{"formula": "GaAl3BAs5", "sg": "R3m", "xc": "vdW-DF-cx", "computed band gap [eV]": 0.3}
{"formula": "Ca2CdZn2Te5", "sg": "I-4m2", "xc": "PET-MAD-S 1.6 (machine-learned potential)", "bulk modulus B [GPa]": 36}
{"formula": "barium zirconium lead oxide (Ba4Zr3PbO12)", "sg": "Im-3m", "xc": "r2SCAN meta-GGA", "length of lattice vector a [Å]": 8.445, "ρ_calc [g/cm³]": 6.739, "average distance from each atom to its closest neighbor [Å]": 2.271}
{"formula": "tin mercury selenide (SnHg4Se5)", "sg": "I-4", "xc": "r2SCAN+SOC", "computed minimum direct energy gap [eV]": 0.969}
{"formula": "RuNiCuGa intermetallic", "sg": "F-43m", "xc": "HSE06 hybrid DFT", "lowest optical phonon frequency at Γ (imaginary shown as negative) [1/cm]": 196.6}
{"formula": "Pt4Pd3In intermetallic", "sg": "I4/mmm", "xc": "SevenNet-0 (machine-learned potential)", "remark": "without LO-TO splitting", "ω_max(Γ) [1/cm]": 152}
{"formula": "BeCu2Br2Cl2", "sg": "Fmm2", "xc": "r2SCAN meta-GGA", "conduction-band effective mass [mₑ]": 0.33}
{"formula": "half-Heusler ZrIrSb", "xc": "PET-OMAD-S (machine-learned potential)", "bulk modulus B [GPa]": 172}
{"formula": "In4GaAsSb4", "sg": "R3m", "case": "at 4.5 GPa", "xc": "HSE06 hybrid DFT", "volume per atom [Å3/atom]": 30}
{"formula": "ScMn5 intermetallic", "sg": "F-43m", "xc": "WC", "remark": "not the ground state", "density of states N(E) averaged over approximately E_F ± 0.2 eV [states/eV per atom]": 2.198, "degree of spin polarisation around E_F [%]": -61.04, "largest atomic spin magnetic moment [μB]": 3.983}
{"formula": "strontium calcium ruthenium phosphide (SrCaRu4P4)", "sg": "Cmmm", "xc": "GGA-PBEsol", "computed band gap [eV]": 0.0}
{"formula": "ScTiPt4Al2 intermetallic", "sg": "P4/mmm", "xc": "BLYP", "density of states N(E) averaged over approximately E_F ± 0.2 eV [states/eV per atom]": 0.586}
{"formula": "Sc2PN", "sg": "P4/mmm", "case": "at 1.5 GPa", "xc": "rVV10", "volume per atom [Å3/atom]": 15}
{"formula": "calcium lutetium sulfide (CaLuS2)", "sg": "P4/mmm", "xc": "r2SCAN meta-GGA", "elastic Debye temperature θ_D [K]": 383.2}
{"formula": "barium lanthanum silver antimonide (BaLaAg2Sb2)", "sg": "P-3m1", "xc": "vdW-DF3-opt2", "density of states N(E) averaged over approximately E_F ± 0.2 eV [states/eV per atom]": 0.582}
{"formula": "NiZnGa intermetallic", "sg": "Amm2", "xc": "GGA-PBEsol", "remark": "without LO-TO splitting", "ω_max(Γ) [1/cm]": 302}
{"formula": "Rh3Al", "sg": "P4/mbm", "case": "on the lattice of Pd3Al", "xc": "GGA-PBEsol", "resistivity ρ at 300 K [μΩ cm]": 23}
{"formula": "hafnium titanium vanadium nitride (HfTiVN3)", "sg": "Imm2", "xc": "DFT-LDA", "density of states N(E) averaged over approximately E_F ± 0.2 eV [states/eV per atom]": 0.523}
{"formula": "zirconium tungsten molybdenum nitride (ZrWMoN2)", "sg": "Cc", "xc": "HSE06 hybrid DFT", "density of states N(E) averaged over approximately E_F ± 0.2 eV [states/eV per atom]": 0.242}
{"formula": "LaNbO4 (lanthanum niobate)", "sg": "F-43m", "xc": "SevenNet-0+D3(BJ) (machine-learned potential)", "volume per atom [Å3/atom]": 37, "experiment": "LaNbO4 (C2/c): volume = 13.95 Å³/atom (diffraction)"}
{"formula": "CdCN2", "sg": "R-3m", "case": "-0.8% biaxial strain in the (11-20) plane", "xc": "r2SCAN meta-GGA", "strain energy [meV atom⁻¹]": 1.136, "average in-plane stress (σ_xx + σ_yy)/2 (tensile > 0) [GPa]": -1.529}
{"formula": "barium lead niobium oxide (BaPbNb2O6)", "sg": "Fm-3m", "case": "at 7.5 GPa", "xc": "GGA-PBEsol", "lowest optical phonon frequency at Γ (imaginary shown as negative) [1/cm]": 47.66}
{"formula": "Al4NP3", "sg": "R3m", "xc": "GGA-PBEsol", "hole conductivity effective mass (directional harmonic mean) [mₑ]": 0.352, "Voigt–Reuss–Hill shear modulus [GPa]": 44.12, "Young's modulus (Voigt–Reuss–Hill average) [GPa]": 115.0, "C11 [GPa]": 152.4, "C12 [GPa]": 69.13}
{"formula": "MgZn5CdS7", "sg": "Cm", "xc": "evGW0@r2SCAN", "computed band gap [eV]": 3.5}